Simulation summary

[DFT (PBEsol)] PdCu4Al4Sn (space group Cm, No. 8), neutral Al antisite on the Cu site (next to 4 Al, 3 Cu, 1 Pd and 2 Sn), 30-atom cell: DOS near EF (about ±0.4 eV) = 0.255 states/eV per atom
[revPBE] Na2MgSn (space group P63/mmc, No. 194), neutral vacant Mg site, under +1.5% of biaxial strain in the (0001) plane, 32-atom cell, from the pure elements (remark: doubtful: it includes the strain energy of another functional's geometry): defect formation enthalpy ΔHf = 0.8 eV
[EAM (force field)] Co2Cu2Al (space group Imm2, No. 44), (110) surface plane, 4.1 Å film: E_surf = 1.6 J/m²
[PBE+D3(BJ)] InGaSe2 (space group Cm, No. 8), two-dimensional crystal, 1 layer: energy of cleavage = 0.3 J/m²
[DFT (PBE)] ZrTa4C5 (space group Immm), (010) surface, 9.0 Å film: DOS near EF (about ±0.2 eV) = 0.304 states/eV per atom
[DFT (PBEsol)] PtAu3 (space group C2/m, No. 12), (010) surface plane, 4.3 Å film: nearest-neighbor distance averaged over all atoms = 2.748 angstrom, film thickness (nucleus to nucleus) = 2.801 angstrom, smallest interatomic separation = 2.540 angstrom
[SCAN] FeNiTlS2 (space group I-4m2, No. 119) (remark: not the ground state): DOS near EF (about ±0.4 eV) = 0.673 states/eV per atom, spin polarisation near the Fermi level = -0.23 %, maximum spin magnetic moment on a single atom = 2.725 Bohr magnetons
[DFT (PBE)] Ni2GeSi (space group Pmm2), neutral Si vacancy, 32-atom cell: DOS near EF (about ±0.4 eV) = 0.505 states/eV per atom
[DFT (PBEsol)] GaSe, two-dimensional crystal, under +2% of biaxial strain in its plane: unit-cell edge length a = 3.827 angstrom, distance between the outermost atomic planes = 4.739 angstrom
[HSE06@PBE] In2ClBr (space group Amm2), sheet, 2 layers (remark: doubtful): E_vac − E_VBM = 4.7 eV
[DFT (LDA)] CoTi, slab cut parallel to the (110) plane, about 8 Å thick, with Ga for the outermost Ti: DOS near EF (about ±0.2 eV) = 0.989 states/eV per atom, maximum spin magnetic moment on a single atom = 0.001 Bohr magnetons
[DFT (PBEsol)] YPtCd (space group I4mm, No. 107), (110) surface plane, 12.9 Å film: DOS near EF (about ±0.2 eV) = 0.483 states/eV per atom
[DFT (r2SCAN)] WMoP2As2 (space group Cm, No. 8): DOS near EF (about ±0.4 eV) = 0.203 states/eV per atom
[DFT (PBEsol)] WC-type ZrS, (11-20) surface plane, 5.2 Å film: WF = 3.7 eV
[DFT (PBE)] CoAuSe4 (space group P21/c, No. 14), (010) surface plane, 12.0 Å film: E_surf = 0.3 J/m²
[HSEsol] wurtzite AlN: calculated largest Eg near the Fermi energy = 5.336 eV, calculated energy gap between occupied and unoccupied states = 5.336 eV [observed: band gap = 6.2 eV (2H, direct)]
[PBE+D3(BJ)] Hf4SeS3Te4 (space group P3m1), sheet, 2 layers: DOS near EF (about ±0.2 eV) = 0.182 states/eV per atom
[SCAN] antifluorite Li2Se, (111) surface plane, 13.7 Å film: CBM depth below vacuum = 1.0 eV
[DFT (r2SCAN)] Pt5PdSi3 (space group C2), Co substituting for Pd, 1 in 4: DOS near EF (about ±0.4 eV) = 0.298 states/eV per atom
[RPBE] FeB-type TiSi (space group Pnma), Bi substituting for Si, 1 in 16 (remark: doubtful: it includes the strain energy of another functional's geometry): substitution energy E_sub = 3.5 eV
[MACE-MPA-0 (machine-learned potential)] AuInO2 (space group R-3m, No. 166), neutral Au antisite on the In site, 28-atom cell, from the pure elements: defect formation enthalpy ΔHf = 4.5 eV
[DFT (PBEsol)] M'-LuTaO4: calculated bandgap energy = 4.1 eV
[SCAN] Hf5SnC6 (space group P-62m, No. 189) (remark: doubtful: it includes the strain energy of another functional's geometry): ΔH_mix relative to SnC (P63mc) and HfC (P63mc) = 100.4 meV/atom
[SevenNet-l3i5 (machine-learned potential)] VO2 (space group I41/amd, No. 141): mean atomic volume = 11 Å3/atom [observed: VO2 (P21/c): volume = 9.79 Å³/atom (diffraction)]